Simulation summary

Crystal & Symmetry & Case & Theory & Remark & Largest single-site spin moment (m$_{max}$) [μ_B] & observed \\
\hline
V$_{2}$AgO$_{6}$ & P$\bar{1}$ & - & LDA & - & 0.406 & - \\
NiTl$_{2}$OsO$_{6}$ & Fm$\bar{3}$m & Cr$_\text{Ni}$, 1/4 substitution & r2SCAN & not the ground state & 2.490 & - \\
ReOCl$_{4}$ & I4 & - & r²SCAN+rVV10 & - & 0.384 & - \\
UNCl & P4/nmm & - & HSE06 & - & 1.575 & - \\
Cs$_{2}$MnF$_{2}$Cl$_{4}$ & I4/mmm & - & r2SCAN & - & 2.675 & - \\
NiTa2O6 & P42/mnm & - & vdW-DF-C09 & - & 1.539 & ordered moment 1.93 μB (tri-rutile, for Ni, 2 K, neutron powder diffraction) \\
Nb$_{2}$FeGa$_{3}$ (10$\bar{1}$0) surface & P6$_{3}$/mmc & 8.7 Å thick film & SOGGA & doubtful & 0.007 & - \\
K4H2ClBr & P2/m & neutral F interstitial, 32-atom cell & r2SCAN & doubtful: the result may have an error that comes from the set-up or the analysis & 0.023 & - \\